DFT results

orthorhombic LaScO3 (Pnma) / HSE06 hybrid DFT / computed band gap: 5.9 eV [measured: band gap = 6.0 eV (onset of optical conductivity)]